PuAl2 (Fd-3m) by DFT (LDA) (remark: not the ground state) → ΔE_f -0.38 eV per atom; vs expt.: formation enthalpy -140 kJ/mol
AuSnCo6In4 (P3m1) by DFT (r2SCAN) → V/N 16.4 A^3/atom
NiIr7 (I4/mmm) by GFN1-xTB (tight binding) → Voigt–Reuss–Hill shear modulus 74.70 GPa, E_VRH 197.7 GPa, stiffness matrix element C11 290.3 GPa, stiffness matrix element C12 139.3 GPa, stiffness matrix element C13 138.7 GPa, stiffness matrix element C33 265.9 GPa
LaTlTe2 (R-3m) by DFT-PBEsol → θ_D^el 161.7 K
WNi2 (I4/mmm) by DFT (r2SCAN) → mean density of states in a window of roughly ±0.2 eV centred on E_F 0.535 states/eV per atom, mean carrier speed at the Fermi energy 1.891 10⁵ m/s
TaNbPd (P4/nmm) by DFT (LDA) (remark: doubtful: it includes the strain energy of another functional's geometry) → ΔE_f -0.25 eV per atom
ScAgCu2F8 (I-4), (001) in-plane biaxial strain of +3.6% by hybrid DFT (HSE06) → highest spin magnetic moment among all atomic sites 0.846 μB, strain energy 14.23 meV per atom, half-trace of the in-plane stress tensor (compression negative) 5.005 GPa
TaCo (Immm) by DFT (LDA) (remark: doubtful: it includes the strain energy of another functional's geometry) → ΔE_f -0.23 eV per atom
cubic SnTiO3 (Pm-3m), relaxed from Pm-3m by DFT-PBEsol (remark: doubtful) → mean high-frequency relative permittivity 9.558, isotropically averaged refractive index n(λ → ∞) 3.092
Sc2VAsO8 (Amm2) by RPA@r2SCAN → ΔE_f -2.77 eV per atom
EuCo4P3 (P4/mmm) by DFT (r2SCAN) → mean density of states in a window of roughly ±0.2 eV centred on E_F 0.470 states/eV per atom, electron spin polarization in an energy window around E_F 19.30 %, highest spin magnetic moment among all atomic sites 6.424 μB
C18H12As4 (P-1) by HSE06+D3(BJ) (remark: doubtful: the cells may differ in a second way, such as a distortion that only some of them made, so their differences needn't come from the stated change) → electron effective mass m* 0.73 mₑ
Ni5Ge (C2/m) by DFT (r2SCAN) → density 9.319 g/cm³, ⟨d_NN⟩ 2.468 angstrom, lattice parameter a 4.994 angstrom, b-axis lattice constant 6.921 angstrom, c-axis lattice parameter 7.549 angstrom, β (conventional cell) 90.01 deg
La2NAs (P4/mmm) by hybrid DFT (HSE06) → V/N 24.4 A^3/atom
VHg (R-3m) by SCAN+rVV10 (remark: not the ground state; doubtful: it relaxed to a cell whose proportions differ from the given one's by over 8%) → mean density of states in a window of roughly ±0.2 eV centred on E_F 0.805 states/eV per atom, mean carrier speed at the Fermi energy 2.808 10⁵ m/s, electron spin polarization in an energy window around E_F 46.45 %, highest spin magnetic moment among all atomic sites 2.258 μB, total energy with respect to the P21/m structure 45.26 meV per atom
CaCoF5 (C2/m), (001) in-plane biaxial strain of -2% by DFT-PBEsol (remark: doubtful: the gap is so narrow that the bands may be crossed or inverted) → theoretical min. direct gap 0.156 eV
Hf5MoCo4 (P4/mmm) by DFT-PBEsol → V/N 15.6 A^3/atom
SnGe3Se3Te (Amm2) by hybrid DFT (HSE06) → theoretical E_g 0.56 eV
AuGaGeSe4 (I-4) by vdW-DF-C09 → θ_D^el 201.9 K
Cu3NO4 (P-3m1) by rev-vdW-DF2 → V/N 10.2 A^3/atom
Ti2WSe6 (C2/m) by r2SCAN+rVV10 → ΔE_f -0.96 eV per atom
manganese mononitride (I4/mmm), (001) in-plane biaxial strain of +2% by DFT (r2SCAN) → mean density of states in a window of roughly ±0.4 eV centred on E_F 0.294 states/eV per atom, highest spin magnetic moment among all atomic sites 3.497 μB, orbital moment of the most magnetic element -0.005 μB, strain energy 9.567 meV per atom, half-trace of the in-plane stress tensor (compression negative) 7.704 GPa; vs expt.: unstrained MnN (theta-MnN, tetragonally distorted NaCl type, I4/mmm): ordered moment 3.3 μB (for Mn, 300 K, neutron powder diffraction)
ScPd4ZnGa2 (Immm) by DFT (r2SCAN) → ΔE_f -0.71 eV per atom
In2Tl2Al3Sb7 (R3m) by r2SCAN-L (remark: doubtful: it includes the strain energy of another functional's geometry) → ΔE_f -0.11 eV per atom
TiRu2RhAl2 (P4mm) by SG4 → theoretical E_g 0.00 eV
CH3SnNO (Pnma) by rVV10 → V/N 13.6 A^3/atom
Hf5Mn4Ru (P4/mmm) by hybrid DFT (HSE06) (remark: doubtful: it relaxed to a cell whose proportions differ from the given one's by over 8%) → theoretical E_g 0.00 eV
GaCoF6 (R-3) by r2SCAN+SOC → magnetization M 0.50 μB per atom
RbVN2 (Fd-3m) by DFT-PBEsol → electron effective mass m* 0.20 mₑ
HfPd9Ga2 (P4/mmm) by DFT-PBEsol → theoretical E_g 0.00 eV
CmO2 (Fm-3m), (111) biaxial strain, ε_∥ = -1.5%, ε_⊥ = 0 by DFT (r2SCAN) → magnetization M 2.00 μB per atom
WTi3O8 (Immm), (001) in-plane biaxial strain of +2.4% by DFT (r2SCAN) → lattice parameter a 6.091 angstrom, b-axis lattice constant 6.694 angstrom, c-axis lattice parameter 6.548 angstrom, density 5.665 g/cm³, ⟨d_NN⟩ 1.981 angstrom, shortest W nearest-neighbour distance 2.003 angstrom